Simulation summary

compound	symmetry	system	functional	remark	result	experiment
monoclinic Ta$_3$Ti$_2$C$_5$	C2/m	-	SevenNet-0 (machine-learned potential)	-	volume 10.8 Å³ per atom	-
tetragonal Rb$_5$PI$_2$	P4/mmm	at 1 GPa	PBE+D3(BJ)	-	volume 49.2 Å³ per atom	-
orthorhombic Fe$_5$Ni$_3$	Cmmm	(100) plane strained biaxially by -2.4%	LDA	-	longest distance from Fe to its first shell of neighbours 2.493 Å; strain normal to the (100) plane 1.484 %	-
ScGe2SbSe5	P3m1	-	r²SCAN	doubtful: it includes the strain energy of another functional's geometry	formation energy -0.67 eV per atom	-
trigonal Cs$_3$BiSbBr$_9$	P3m1	+2.4% [1-100] uniaxial strain, lateral dimensions fixed	GGA-PBE	-	mean electron effective mass 0.46 electron masses	-
trigonal Zn$_2$STe	P3m1	(11-20) plane strained biaxially by -1.5%	PBE+D3(BJ)	doubtful: the gap is so narrow that the bands may be inverted	hole mass (harmonic mean over directions) 0.256 m_e	-
monoclinic WMoC$_2$O$_2$	Cm	-	PBE+D3(BJ)	-	calculated band gap 0.00 eV	-
Cd2HgZnS4	P3m1	on the lattice of Cd2HgZnSe4	PBE0@PBE	-	calculated smallest direct gap 1.921 eV	-
orthorhombic Ti$_3$Cu$_2$Ag	Pmmn	-	MACE-MPA-0 (machine-learned potential)	-	volume 15.4 Å³ per atom	-
tetragonal RbPb$_2$I$_5$	I4/mcm	at 4 GPa	GGA-PBEsol	-	volume 32.5 Å³ per atom	-
monoclinic Ga$_4$PAs$_2$Sb	Cm	-	GGA-PBE	-	volume 24.7 Å³ per atom	-
rhombohedral In$_2$NCl	R3m	-	PET-OMAD-S+D3(BJ) (machine-learned potential)	without LO-TO splitting	highest zone-center phonon frequency 539 cm⁻¹	-
trigonal NbMoN$_2$	P3m1	-	PET-MAD-S 1.6 (machine-learned potential)	-	formation energy -0.58 eV per atom	-
Hf$_3$S$_5$Te	-	sheet, in-plane strain: +1.5%, biaxial	HSE06@PBE	-	calculated band gap 1.96 eV	-
La$_2$TeI$_2$	-	sheet	PW91	-	work function 3.86 eV	-
hexagonal GeSiC$_2$	P6$_3$mc	-	revPBE+D3	-	calculated band gap 2.32 eV	-
orthorhombic FePtNi$_6$	Pmm2	-	EAM (force field)	-	shear modulus (Hill average) 65.05 GPa; Young's modulus (Hill average) 174.1 GPa	-
tetragonal SrPbHf$_2$O$_6$	I-42m	-	MACE-MPA-0 (machine-learned potential)	-	volume 14.1 Å³ per atom	-
In3Ga	Cmmm	-3% biaxial strain in the (100) plane	GGA-PBE	-	density of states within about 0.2 eV of the Fermi level 0.433 states/eV per atom	-
hexagonal HfReS$_2$Se$_2$	P-6m2	-	LDA	-	formation energy -0.73 eV per atom	-
BiSbTe$_3$	-	sheet	GGA-PBE	without LO-TO splitting	highest zone-center phonon frequency 157 cm⁻¹	-
trigonal CdMn$_2$Te$_3$	P3m1	+2% [0001] uniaxial strain	GGA-PBE	-	net magnetic moment 0.00 μB per atom	-
orthorhombic TiRh$_2$CuAl$_8$	Cmmm	+3% [001] uniaxial strain, lateral dimensions fixed	PET-OMAD-S (machine-learned potential)	-	energy relative to the unstrained cell 9.592 meV/atom; uniaxial stress, positive in tension 5.670 GPa	-
rhombohedral LiSbSe$_2$	R-3m	-	GGA-PBEsol	-	lattice constant a 4.006 Å; lattice constant c 19.32 Å; density 5.318 g/cm³; mean distance to the nearest neighbour 2.797 Å	-
PtSSe	-	sheet, in-plane strain: -0.8%, biaxial	rev-vdW-DF2	without LO-TO splitting	highest zone-center phonon frequency 320 cm⁻¹	-
tetragonal CoAgAl$_2$	P4/mmm	-3.6% (001) biaxial strain, out-of-plane dimension fixed	r²SCAN	-	net magnetic moment 0.14 μB per atom	-
wurtzite GaSb	P63mc	-	GGA-PBEsol	-	volume 28.5 Å³ per atom	-
Sc3AlN4	Pm	+2% uniaxial strain along [100]	CHGNet 0.3.0 (machine-learned potential)	-	volume 12.8 Å³ per atom	-
CuAlO2	R3m	-	GGA-PBE	-	formation energy -1.65 eV per atom	-
orthorhombic Sn$_2$FeNbO$_6$	Pmm2	+1.6% [010] uniaxial strain	rev-vdW-DF2	-	volume 13.8 Å³ per atom	-
trigonal W$_3$RuCN$_3$	P3m1	-	r²SCAN+rVV10	-	density of states within about 0.2 eV of the Fermi level 0.585 states/eV per atom	-
rhombohedral AgAsSe$_2$	R-3m	at 2 GPa	SevenNet-l3i5 (machine-learned potential)	-	volume 21.3 Å³ per atom	AgAsSe2 (R-3m) at ambient pressure: volume = 22.54 Å³/atom (diffraction)